Computed values

Task: estimate the r2SCAN meta-GGA result for orthorhombic CsPbBr3 (Pnma) (-2.4% uniaxial strain along [010], other dimensions held).
Answer: calculated energy gap 3.40 eV

Q: What does GW (G0W0@r²SCAN) give for MgZnGa2Al2O8 (Imm2) ((001) plane strained biaxially by -1%)?
A: The calculated energy gap is 6.14 eV.

Q: What does vdW-DF2 give for Ti2NbVSi4 (Pmmm)?
A: The calculated energy gap is 0.00 eV.

Task: estimate the HSE06 hybrid DFT result for scheelite-type YVO4 (I41/a) (-2.4% biaxial strain in the (100) plane).
Answer: calculated energy gap 4.37 eV
Experiment gives unstrained YVO4 (zircon, I41/amd) a band gap of 3.8 eV (single crystal, optical absorption and reflectance).

Task: estimate the B3LYP result for Sn3O4 (P2_1/c) (+1.5% uniaxial deformation along [001], cell otherwise fixed).
Answer: calculated energy gap 3.09 eV
Measurements on Sn3O4 (P21/c) find a band gap of 2.46 eV (powder, nanostructure, UV-vis diffuse reflectance).

Task: estimate the HSE06 hybrid DFT result for stannite Ag2ZnSiSe4 ((001) plane strained biaxially by -1%).
Answer: calculated energy gap 1.43 eV

Q: What does SCAN give for stannite Cu2HgGeS4 ((110) plane strained biaxially by -3%)?
A: The calculated energy gap is 0.25 eV.
In the lab, unstrained Cu2HgGeS4 (high-temperature orthorhombic, Pmn21) shows a band gap of 1.6 eV.

Q: What does DFT (PBEsol) give for Ti2Co3Zn (R-3m)?
A: The calculated energy gap is 0.00 eV.

Q: What does DFT (PBEsol) give for Sr4Zn8SnGeSi6 (I-42m)?
A: The calculated energy gap is 0.00 eV.

Q: What does DFT (PBEsol) give for Co4CuSe8 (F-43m) ((111) plane strained biaxially by +0.5%)?
A: The calculated energy gap is 0.00 eV.

Task: estimate the HSE06+D3(BJ) result for TeO3 (P-421c).
Answer: calculated energy gap 1.78 eV
In the lab, TeO3 (VF3-type rhombohedral (phase I, beta-TeO3), R-3c) shows a band gap of 3.25 eV (powder).

Q: What does r²SCAN+D3(BJ) give for W3S2Te4 (P3m1) (pressure: 4.5 GPa)?
A: The calculated energy gap is 0.00 eV.

Q: What does r²SCAN+rVV10+SOC give for LuOBr (Pmmn)?
A: The calculated energy gap is 4.91 eV.

Q: What does HSE06 hybrid DFT give for BaMg4GeSi2 (P4/mmm)?
A: The calculated energy gap is 0.00 eV.

Q: What does EV93 give for Ti2Nb2MoNi (P4mm) ((110) plane strained biaxially by -1.5%)?
A: The calculated energy gap is 0.00 eV.

Q: What does DFT-LDA give for Ag2SnSe2Te (Cmc2_1) (pressure: 0.5 GPa)?
A: The calculated energy gap is 0.00 eV.